First-principles data

## WVO$_4$ (space group Cmmm, #65)
GGA-PBE results
calculated density: 7.613 g/cc
mean nearest-neighbour distance: 1.967 Å
lattice parameter along the a axis: 6.644 Å
unit cell dimension b: 6.854 Å
c: 2.862 Å
average of the 6 shortest interatomic distances from the V site: 1.990 Å

## In$_2$Al$_2$SbPAs$_2$ (space group P1, #1), ordered P1 structure with 56% unlike-atom pairs
r²SCAN results
calculated density: 4.632 g/cc
mean nearest-neighbour distance: 2.490 Å
lattice parameter along the a axis: 7.265 Å
unit cell dimension b: 8.440 Å
c: 10.28 Å

## Al$_3$P$_2$As (space group Imm2, #44)
GGA-PBE results
calculated density: 2.777 g/cc
mean nearest-neighbour distance: 2.398 Å

## CdSnF4 (space group R-3m)
rev-vdW-DF2 results
calculated density: 5.720 g/cc
mean nearest-neighbour distance: 2.371 Å
lattice parameter along the a axis: 4.003 Å
c: 19.27 Å
average of the 3 shortest interatomic distances from the F site: 2.422 Å

## Na$_2$Mg$_2$CTe (space group Pmm2, #25)
GGA-PBEsol results
calculated density: 2.711 g/cc
mean nearest-neighbour distance: 2.503 Å
lattice parameter along the a axis: 4.161 Å
unit cell dimension b: 4.708 Å
c: 7.322 Å
average distance from the Mg site to the atoms in its nearest-neighbour shell: 2.125 Å

## TmNiSb (space group F-43m)
GGA-PBEsol results
calculated density: 9.453 g/cc
mean nearest-neighbour distance: 2.711 Å
lattice parameter along the a axis: 6.261 Å
average of the 4 shortest interatomic distances from the Tm site: 2.711 Å
experiment: a = 6.241 Å (half-Heusler (MgAgAs-type))

## B1 LaAs, +1.5% [110] uniaxial strain
GGA-PBEsol results
calculated density: 6.189 g/cc
mean nearest-neighbour distance: 3.052 Å
shortest As–X distance (X in the first shell): 3.052 Å
first-shell As bond distance (max.): 3.066 Å
average Poisson strain: -0.440 %

## thiospinel CuTi$_2$S$_4$
GGA-PBE results
calculated density: 3.786 g/cc
mean nearest-neighbour distance: 2.316 Å
lattice parameter along the a axis: 10.03 Å
average of the 6 shortest interatomic distances from the Ti site: 2.458 Å
experiment: a = 9.994 Å (spinel)

## ZrTiS$_4$ (space group P$\bar{4}$m2, #115)
GGA-PBEsol results
calculated density: 3.936 g/cc
mean nearest-neighbour distance: 2.472 Å
lattice parameter along the a axis: 4.270 Å
c: 6.184 Å
average of the 2 shortest interatomic distances from the S site: 2.472 Å

## NbNiCo$_2$ (space group P4/mmm, #123)
GGA-PBEsol results
calculated density: 9.613 g/cc
mean nearest-neighbour distance: 2.528 Å
lattice parameter along the a axis: 3.643 Å
c: 3.507 Å
average of the 12 shortest interatomic distances from the Ni site: 2.544 Å

## Ge$_3$Sn (space group C2/m, #12)
GGA-PBEsol results
calculated density: 5.439 g/cc
mean nearest-neighbour distance: 2.509 Å
lattice parameter along the a axis: 15.46 Å
unit cell dimension b: 4.158 Å
c: 7.204 Å
interaxial angle β in the conventional cell: 117.4 degrees

## CdIn$_2$SnO$_6$ (space group P$\bar{6}$m2, #187)
GGA-PBE results
calculated density: 6.407 g/cc
mean nearest-neighbour distance: 2.101 Å
lattice parameter along the a axis: 3.603 Å
c: 12.84 Å
average of the 5 shortest interatomic distances from the Cd site: 2.238 Å

## Sr2ZrTiO6 (space group Fm-3m)
GGA-PBEsol results
calculated density: 5.275 g/cc
mean nearest-neighbour distance: 2.137 Å
lattice parameter along the a axis: 8.024 Å
minimum Ti–neighbor distance d$_{min}$: 1.947 Å

## HfZr$_3$S$_8$ (space group P$\bar{4}$3m, #215)
GGA-PBEsol results
calculated density: 4.921 g/cc
mean nearest-neighbour distance: 2.520 Å
lattice parameter along the a axis: 6.207 Å
average of the 2 shortest interatomic distances from the S site: 2.595 Å

## Li$_2$ZnSnH$_8$ (space group P$\bar{1}$, #2), at a pressure of 5 GPa
GGA-PBEsol results
calculated density: 3.376 g/cc
mean nearest-neighbour distance: 1.708 Å
average of the 9 shortest interatomic distances from the Sn site: 2.228 Å

## PbSrNb$_2$O$_6$ (space group P4/mmm, #123)
r²SCAN results
calculated density: 7.216 g/cc
mean nearest-neighbour distance: 2.185 Å
lattice parameter along the a axis: 4.043 Å
c: 8.118 Å
average of the 12 shortest interatomic distances from the Pb site: 2.886 Å

## HfZr$_4$C$_2$P$_3$ (space group R$\bar{3}$m, #166)
GGA-PBE results
calculated density: 6.792 g/cc
mean nearest-neighbour distance: 2.472 Å
lattice parameter along the a axis: 3.522 Å
c: 45.08 Å
average of the 6 shortest interatomic distances from the P site: 2.630 Å

## KLiGe$_2$ (space group Imm2, #44)
GGA-PBEsol results
calculated density: 2.260 g/cc
mean nearest-neighbour distance: 2.658 Å
lattice parameter along the a axis: 4.696 Å
unit cell dimension b: 8.111 Å
c: 7.382 Å
average of the 8 shortest interatomic distances from the K site: 3.472 Å

## LuGa$_2$AlO$_6$ (space group R3, #146)
GGA-PBE results
calculated density: 6.939 g/cc
mean nearest-neighbour distance: 1.954 Å
lattice parameter along the a axis: 5.168 Å
c: 13.58 Å
average of the 6 shortest interatomic distances from the Lu site: 2.219 Å

## ω-Nb
GGA-PBEsol results
calculated density: 8.671 g/cc
mean nearest-neighbour distance: 2.650 Å
lattice parameter along the a axis: 4.823 Å
c: 2.650 Å
average distance from the Nb site to the atoms in its nearest-neighbour shell: 2.961 Å
experiment: Nb (Im-3m): density = 8.6 g/cm³ (fibre)

## K4ZnSbAs (space group R3m)
GGA-PBE results
calculated density: 2.440 g/cc
mean nearest-neighbour distance: 3.025 Å
lattice parameter along the a axis: 5.925 Å
c: 28.10 Å
average distance from the Sb site to the atoms in its nearest-neighbour shell: 2.514 Å

## rock-salt BaSe (space group Fm-3m), +0.8% biaxial strain in the (001) plane
GGA-PBE results
calculated density: 4.775 g/cc
mean nearest-neighbour distance: 3.327 Å
shortest Se–X distance (X in the first shell): 3.327 Å
first-shell Se bond distance (max.): 3.362 Å
out-of-plane strain ε$_⊥$ for the (001) orientation: -0.261 %
experiment: unstrained BaSe (B1, Fm-3m): density = 5.02 g/cm³

## La$_2$BAlO$_6$ (space group P4/mmm, #123)
GGA-PBEsol results
calculated density: 6.836 g/cc
mean nearest-neighbour distance: 1.912 Å
lattice parameter along the a axis: 3.761 Å
c: 7.066 Å
average of the 6 shortest interatomic distances from the B site: 1.775 Å

## GaAl2 (space group Cmcm)
r²SCAN results
calculated density: 4.219 g/cc
mean nearest-neighbour distance: 2.801 Å
lattice parameter along the a axis: 3.891 Å
unit cell dimension b: 12.42 Å
c: 4.030 Å
average of the 12 shortest interatomic distances from the Ga site: 2.851 Å